DFT results

Measurements on TlY (Pm-3m) find a volume of 26.39 Å³/atom (diffraction).
Q: What does WC give for CsCl-type TlY (space group Pm-3m)?
A: The volume is 26.1 Å³ per atom.

Task: estimate the PBE+U result for triclinic Fe3SeO6 (space group P-1, #2).
Answer: theoretical gap between occupied and unoccupied bands at the sampled k-points (may overestimate the band gap, reported as 0 below 0.1 eV) 0.91 eV

Q: What does GGA-PBEsol give for monoclinic OsRuAl4 (space group C2/m, #12) (+2.4% shear, axes [010] and [100])?
A: The ΔE vs. the undeformed cell is 4.472 meV per atom and the shearing stress is 4.338 GPa.

Task: estimate the GGA-PBEsol result for tetragonal ScAlN2 (space group P4/mmm, #123) (-1.6% (110) biaxial strain).
Answer: out-of-plane strain normal to (110) 1.010 %

Q: What does GGA-PBE give for monoclinic HfTi3O8 (space group Cm, #8) (-0.5% (100) biaxial strain)?
A: The largest Hf–ligand distance in the first coordination shell is 2.332 Å and the out-of-plane strain normal to (100) is 0.492 %.

Task: estimate the WC result for orthorhombic NaOH.
Answer: electron effective mass m* 0.49 m0

Task: estimate the DFT-LDA result for monoclinic Ni2Cu3Al3 (space group C2/m, #12) (-1.5% (010) biaxial strain).
Answer: D(E) averaged from about 0.2 eV below to about 0.2 eV above EF 0.325 states/eV per atom, ΔE vs. the undeformed cell 4.616 meV per atom and mean biaxial stress (tension positive) -4.328 GPa

Q: What does SevenNet-l3i5 (machine-learned potential) give for Rh2Cu3Al3 (space group P-6m2)?
A: The min. optical phonon freq. at Γ (imag. as negative) is -52.92 cm⁻¹.

Q: What does RPBE give for monoclinic Ta2S5 (space group C2/m, #12) (remark: without LO-TO splitting)?
A: The ω_max(Γ) is 490 cm⁻¹.

Task: estimate the GGA-PBEsol result for La2Ni4Zn3Ge3 (space group P6/mmm) (+2.4% biaxial strain in the (0001) plane).
Answer: out-of-plane strain normal to (0001) -2.206 %

Task: estimate the GGA-PBEsol result for trigonal TiMo3CN3 (space group P3m1, #156) (+1.6% (0001) biaxial strain).
Answer: volume 10.1 Å³ per atom

Q: What does HSE give for orthorhombic Sc2GaAl2N5 (space group Imm2, #44)?
A: The theoretical VBM–CBM gap is 3.68 eV.

Task: estimate the EAM (force field) result for tetragonal Fe2Au3Ni3 (space group P-4m2, #115).
Answer: G_VRH 36.99 GPa, isotropic Young's modulus in the Voigt–Reuss–Hill (VRH) scheme 101.8 GPa, c11 157.3 GPa, c12 126.0 GPa, c13 123.8 GPa and c33 170.8 GPa

Experimentally, SrTiO3 (Pm-3m) has a band gap of 3.2 eV (cubic perovskite).
Task: estimate the HSE result for cubic SrTiO3 (space group Pm-3m, #221).
Answer: theoretical VBM–CBM gap 3.27 eV

Task: estimate the SevenNet-l3i5 (machine-learned potential) result for Ca3TiCP2 (space group P-6m2).
Answer: G_VRH 16.38 GPa, isotropic Young's modulus in the Voigt–Reuss–Hill (VRH) scheme 45.50 GPa, c11 80.66 GPa, c12 66.86 GPa, c13 54.74 GPa and c33 100.7 GPa

Task: estimate the DFT-LDA result for monoclinic InBN2 (space group Cm, #8) (P = 12 GPa).
Answer: D(E) averaged from about 0.4 eV below to about 0.4 eV above EF 0.084 states/eV per atom